Simulation summary

formula & symmetry & case & theory & result & experimental value \\
\hline
CuNb$_3$O$_8$ & P2$_1$/c & - & r2SCANh & computed band gap 1.54 eV & band gap 1.27 eV (powder, optical absorption edge) \\
EuCd$_2$P$_2$ & P$\bar{3}$m1 & - & PBE+D3 & volume 22.2 Å³ per atom & - \\
KBaB$_5$O$_9$ & P2$_1$/c & - & r2SCAN+D3 & computed least direct gap 5.72 eV & - \\
theta-copper dialuminide & - & - & AM05 & bulk modulus 111 GPa & bulk modulus 117 GPa (powder, equation of state fit) \\
TiBr$_2$ (titanium dibromide) & P$\bar{3}$m1 & - & rev-vdW-DF2 & volume 24.4 Å³ per atom & - \\
AlV4S8 & F-43m & - & SCAN & volume 17.4 Å³ per atom & - \\
tetragonal Ru$_2$Ge$_3$ & - & - & B3LYP & computed band gap 1.16 eV & band gap 0.34 eV (high-temperature, thermal gap) \\
orpiment (As2S3) & P21/c & on the r2SCAN+rVV10 structure & DD-r2SCANH with spin-orbit coupling & computed band gap 2.95 eV & band gap 2.7 eV (monoclinic alpha (orpiment), optical absorption) \\